Computed values

At the WC level, hafnium(IV) silicate in #65 shows a volume of 10.1 Å³/atom. Experimentally, HfSiO4 (I41/amd) has a volume of 10.73 Å³/atom (diffraction).

According to PET-MAD-S 1.6 (machine-learned potential), GaAl4P5 in I-4m2 (+0.5% biaxial strain in the (001) plane) has a volume of 20.6 Å³/atom.

At the PBE level, Be$_4$CuAl in #216 ((110) in-plane biaxial strain of -4.5%) shows a volume of 8.9 Å³/atom.

At the LDA level, half-Heusler yttrium palladium bismuthide shows a volume of 23.5 Å³/atom.

According to MACE-MPA-0 (machine-learned potential), SiSn in #164 has a volume of 27.3 Å³/atom.

According to LDA, tetragonal Pb5 S1 Se1 Te3 in No. 107 (uniaxial strain ∥ [001]: +0.8%) has a volume of 29.9 Å³/atom.

According to PET-OMAD-S (machine-learned potential), KMgAs in #129 ((100) in-plane biaxial strain of +1.5%) has a volume of 27.0 Å³/atom.

At the LDA level, SnSi$_3$C$_2$Ge$_2$ in #156 ((0001) in-plane biaxial strain of -1%) shows a volume of 16.2 Å³/atom.

According to PBEsol, FePt$_3$Ni$_2$ in #10 ((001) in-plane biaxial strain of +1.6%) has a volume of 13.3 Å³/atom.

According to PBEsol+D3(BJ), Ga$_2$Al$_2$P$_3$As in #38 has a volume of 20.6 Å³/atom.

At the PBEsol level, InGa$_2$As$_3$ in #44 (P = 0.5 GPa) shows a volume of 24.2 Å³/atom.

At the PET-OMat-S (machine-learned potential) level, anti-CdI2-type ditantalum carbide shows a volume of 13.9 Å³/atom. In experiments on Ta2C (P-3m1), the volume is 13.77 Å³/atom (293 K, diffraction).

According to PET-OMAD-S (machine-learned potential), Ga$_6$P$_2$AsSb$_3$ in #25 has a volume of 24.5 Å³/atom.

According to LDA, TaCo2 in Fd-3m (remark: doubtful) has a volume of 11.9 Å³/atom. When it is measured, the volume is 12.59 Å³/atom (diffraction).

At the PBE+D3(BJ) level, TaSTe in #187 shows a volume of 21.5 Å³/atom.

According to LDA, Pt2Mo-type VNi$_2$ in #71 has a volume of 10.6 Å³/atom. When it is measured, the volume is 11.57 Å³/atom (diffraction).

At the SevenNet-0 (machine-learned potential) level, CuZn2O3 in Cm shows a volume of 12.2 Å³/atom.

According to MACE-MPA-0+D3(BJ) (machine-learned potential), NaSrIn3P4 in P-43m has a volume of 27.4 Å³/atom.

At the MACE-MPA-0 (machine-learned potential) level, CsAuAgCl3 in Ama2 (+2.4% biaxial strain in the (001) plane) shows a volume of 37.0 Å³/atom.

At the r2SCAN level, hcp Hf in P63/mmc shows a volume of 22.2 Å³/atom. When Hf (P63/mmc) is measured, the volume is 22.35 Å³/atom (diffraction).

According to LAK, ZrSiO4 in F-43m has a volume of 23.4 Å³/atom. As measured, ZrSiO4 (I41/amd) has a volume of 10.88 Å³/atom (diffraction).

At the PBE level, InAl$_2$BN$_4$ in #8 shows a volume of 10.6 Å³/atom.

According to r2SCAN, K$_3$BiCl$_6$ in #225 has a volume of 35.4 Å³/atom.

At the PBE+U level, Ti2CO6 in C222 shows a volume of 15.8 Å³/atom.

At the PET-OMat-S (machine-learned potential) level, SnSi$_2$ in #12 shows a volume of 24.9 Å³/atom.

At the MACE-MPA-0+D3(BJ) (machine-learned potential) level, ordered In0.25Ga0.25Al0.5Sb in Pmm2, No. 25 shows a volume of 30.2 Å³/atom.

According to MACE-MPA-0 (machine-learned potential), InAl$_2$P$_3$ in #156 (uniaxially strained by +1% along [1$\bar{1}$00]) has a volume of 22.6 Å³/atom.

At the PBE level, β-Si3N4 in P63/m (started as P63/m) shows a volume of 10.6 Å³/atom. Experimentally, it has a volume of 10.39 Å³/atom (200 K, diffraction).

At the PBE level, wurtzite indium mononitride ((10$\bar{1}$0) in-plane biaxial strain of -2.25%) shows a volume of 15.6 Å³/atom. Experiment gives unstrained InN (P63mc) a volume of 15.39 Å³/atom (diffraction).

At the r2SCAN level, SnGe in #186 shows a volume of 28.7 Å³/atom.

According to PBE, W2MoO9 in Cmmm (at 10 GPa) has a volume of 14.5 Å³/atom.

According to PET-OMat-S (machine-learned potential), Cd$_4$ZnSe$_5$ in #119 (uniaxially strained by +1.6% along [001]) has a volume of 28.7 Å³/atom.